Calculated properties

1. RuRa$_{3}$O$_{6}$(111) surface (C2/m): DFT-r2SCAN surface energy 0.45 J/m2
2. Pt$_{2}$La (Cmmm): DFT-r2SCAN energy of formation -1.10 eV/atom
3. B11 AgTi (P4/nmm): PBEsol+DMFT at 600 K with a fixed double counting magnetic ions' share of the states at the poorer edge of the gap by DMFT, taken as 0 if there is no gap or a wide band sets it 0.00 %
4. SiSe (Pnma): DFT-HSE06 theoretical band gap 0.48 eV
5. CaFeAs2O7 (P21/c): r²SCAN+U largest atomic moment 3.38 μB, magnetisation 0.00 T, lead of parallel spins over the best other order -3 meV per magnetic atom
6. half-Heusler PtYSb: DFT-PBEsol volume 23.2 Å³/atom; vs experimental value: volume = 23.05 Å³/atom (diffraction)
7. ordered MgSe$_{0.8}$S$_{0.2}$ (R$\bar{3}$m): r²SCAN+rVV10 density 3.96 g/cm³, energy above competing phases 8 meV/atom, cohesive energy 3.81 eV/atom
8. Mg$_{3}$SrH$_{8}$ (Pm$\bar{3}$m): DFT-r2SCAN density 2.20 g/cm³, cohesive energy 2.33 eV/atom, states at Fermi level 0.057 per eV per atom
9. MgLiRbS$_{2}$ (I$\bar{4}$m2): DFT-r2SCAN bulk modulus 28 GPa
10. GaTcSc (Imma): DFT-r2SCAN shear modulus 68 GPa, Young's modulus 178 GPa
11. antifluorite Na2Se (Fm-3m): r²SCAN+rVV10 bulk modulus 27 GPa
12. Mg$_{3}$Se$_{2}$S (Cc): derived from diffusion Monte Carlo on cohesion (with LDA's fixed nodes) and from the RPA on formation and cohesion (on r²SCAN's orbitals) shortfall of the RPA's cohesive energy 0.18 eV per atom
13. β-NiZn (Pm-3m): DFT-r2SCAN shear modulus 56 GPa, Young's modulus 151 GPa
14. Pd$_{7}$Sc (Fm$\bar{3}$m): the RPA on formation and cohesion (on r²SCAN's orbitals) cohesive energy by the RPA 4.12 eV per atom, formation energy by the RPA -0.504 eV per atom
15. Ca2PH (R-3m), (10-17) surface: DFT-r2SCAN (remark: perhaps lowered by a distortion) surface energy 0.45 J/m2
16. orthorhombic Ba$_{2}$P$_{2}$O$_{7}$: diffusion Monte Carlo on cohesion (with LDA's fixed nodes) cohesive energy by diffusion Monte Carlo 5.71 eV per atom
17. PbVO3 (P4mm): DFT-r2SCAN energy of formation -2.13 eV/atom
18. orthorhombic MgSiN2 (Pna21), (110) surface: r²SCAN+rVV10 (remark: may be polar) surface energy 2.61 J/m2
19. Mn$_{8}$Ba$_{8}$O$_{23}$ (Cm): r²SCAN+U bulk modulus 100 GPa
20. InZn$_{2}$AgSe$_{4}$ (I$\bar{4}$2m): r²SCAN+rVV10 theoretical band gap 0.95 eV
21. Fe$_{3}$LaBa$_{2}$O$_{9}$ (P4/mmm): DFT-r2SCAN net moment 0.25 μB/atom
22. Ag2CdSnTe3S (Cm): DFT-HSE06 theoretical least direct gap 0.61 eV
23. IrMn (P$\bar{6}$m2): DFT-r2SCAN density 14.73 g/cm³, energy above competing phases 114 meV/atom, cohesive energy 5.53 eV/atom, states at Fermi level 0.48 per eV per atom
24. MnMoAs$_{2}$(011) surface (P2$_{1}$/m): DFT-r2SCAN surface energy 1.11 J/m2
25. Hf3Ni4As4 (Pm): PBEsol+DMFT at 600 K with a fixed double counting, paramagnetic paramagnet's gap by DMFT 0.0 eV, mass enhancement by DMFT 1.15, electronic heat capacity coefficient γ by DMFT, per formula unit 3.8 mJ/(mol K²), largest instantaneous local moment along one axis by DMFT 1.00 μB, paramagnet's largest lasting local moment along one axis by DMFT 0.04 μB
26. CuLiO (I4/mmm): DFT-r2SCAN energy of formation -1.31 eV/atom; vs experimental value: formation enthalpy = -391.9 kJ/mol (powder, 298 K, oxide melt drop solution calorimetry)
27. Zr$_{5}$As$_{2}$Te$_{4}$ (R$\bar{3}$m): r²SCAN+rVV10 volume 24.4 Å³/atom
28. orthorhombic perovskite ScYO$_{3}$(100) surface: DFT-r2SCAN surface energy 1.50 J/m2
29. RuCa$_{3}$LiO$_{6}$(11$\bar{2}$0) surface (R$\bar{3}$c): DFT-r2SCAN surface energy 1.13 J/m2
30. ordered Hg$_{0.5}$Cd$_{0.5}$Te$_{0.25}$S$_{0.75}$ (C2): r²SCAN+rVV10 net moment 0.00 μB/atom
31. Pd$_{4}$Ca$_{2}$Ge$_{3}$(110) surface (Cmce): DFT-r2SCAN surface energy 1.02 J/m2
32. Pb2V3O9 (Cc): r²SCAN+U largest atomic moment 0.71 μB, magnetisation 0.00 T, lead of parallel spins over the best other order -1 meV per magnetic atom